{"compound": "Cu6MoS8Sn", "space_group": "#6", "system": "+1% biaxial strain in the (001) plane", "method": "PBE0", "theoretical smallest direct gap [eV]": 1.742}
{"compound": "alpha-quartz O2Si", "method": "PBE0", "theoretical smallest direct gap [eV]": 8.636, "observed": "O2Si (P42/mnm): optical gap = 8.75 eV (single crystal, 290 K, optical absorption threshold)"}
{"compound": "Cl6LaY", "space_group": "#174", "system": "+3% biaxial strain in the (0001) plane, other dimensions held", "method": "HSE03", "theoretical smallest direct gap [eV]": 5.229}
{"compound": "BiLaO6Ti", "space_group": "#149", "method": "GW (G₀W₀@PBE)", "theoretical smallest direct gap [eV]": 2.972}
{"compound": "MoW2Se6", "system": "sheet", "method": "HSE06@PBE", "theoretical smallest direct gap [eV]": 2.088}
{"compound": "GeNa2O3", "space_group": "#36", "system": "+3% biaxial strain in the (001) plane, other dimensions held", "method": "HSE06@PBE", "theoretical smallest direct gap [eV]": 4.948}
{"compound": "Mo3Te8W", "space_group": "#25", "method": "HSE06@PBE", "theoretical smallest direct gap [eV]": 1.290}
{"compound": "HNaO4Te", "space_group": "#14", "system": "on the lattice of NaHSeO4", "method": "r2SCAN", "theoretical smallest direct gap [eV]": 3.096}
{"compound": "Al2AsP", "space_group": "#156", "system": "+3% biaxial strain in the (10-10) plane", "method": "HSE06@PBE", "theoretical smallest direct gap [eV]": 2.350}
{"compound": "ordered chalcopyrite P2SnZn", "method": "HSE06", "theoretical smallest direct gap [eV]": 1.755, "observed": "band gap = 1.6 eV (chalcopyrite)"}
{"compound": "SSe2Zn3", "space_group": "#156", "method": "GW (G₀W₀@PBE)", "theoretical smallest direct gap [eV]": 2.389}
{"compound": "hexagonal BN", "system": "started as P63/mmc", "method": "PBE", "theoretical smallest direct gap [eV]": 3.528, "observed": "BN (hexagonal (layered), P63/mmc): smallest direct gap = 6.42 eV (film, 300 K, photocurrent excitation spectroscopy)"}
{"compound": "AlN3ScY", "space_group": "#156", "system": "-2.4% biaxial strain in the (10-10) plane", "method": "WC", "theoretical smallest direct gap [eV]": 1.287}
{"compound": "GaN", "space_group": "P63/mmc", "method": "MS2", "theoretical smallest direct gap [eV]": 1.780, "observed": "GaN (P63mc): band gap = 3.3 eV (298 K)"}
{"compound": "Cd4O8SiSn", "space_group": "#10", "method": "r2SCAN", "theoretical smallest direct gap [eV]": 1.057}
{"compound": "AlGeO8SiTa", "space_group": "#119", "method": "HSE06@PBE", "theoretical smallest direct gap [eV]": 5.988}